mercury telluride (HgTe) [F4̄3m, #216] by LAK => mean atomic volume 37.9 Å^3/atom [measured: volume = 34.01 Å³/atom (diffraction)]
AsAt₃ [R3̄, #148] by PET-MAD-S 1.6+D3(BJ) (machine-learned potential) => mean atomic volume 42.4 Å^3/atom
cobalt platinum iridium silicide (CoPtIr₂Si₄) [Pm, #6] by MACE-MPA-0 (machine-learned potential) => Hill-averaged shear modulus GH 89.23 GPa, E_Hill 232.8 GPa, Poisson's ratio (Voigt–Reuss–Hill average) 0.305, longitudinal wave speed cL in a polycrystal 5.352 km s⁻¹, polycrystalline shear wave velocity 2.837 km s⁻¹, θD^el 391.1 K
PtBiSe [Pmn21], +1.5% shear strain between [001] and [100] by r2SCAN => DOS within ~0.2 eV of EF 0.525 states/eV per atom, strain energy per atom 0.436 meV/atom, shearing stress 0.389 GPa
KAgC₂N₂ [R3̄m, #166] by r2SCAN => hole eff. mass (directional harmonic avg.) 2.711 m₀
Zn2AlNS2 [Cmc21] by r2SCAN => mean atomic volume 16.1 Å^3/atom
ordered Ga₀.₅In₀.₅Bi [Ama2, #40] by PET-OMAD-S (machine-learned potential) (remark: without LO-TO splitting) => highest phonon wavenumber at q = 0 (without LO–TO splitting) 172 cm-1
lanthanum nickel aluminum oxide (La₂NiAlO₆) [R3̄, #148], ferromagnetic (101̄0) planes stacked antiferromagnetically by r2SCAN => net magnetic moment μ 0.00 μB per atom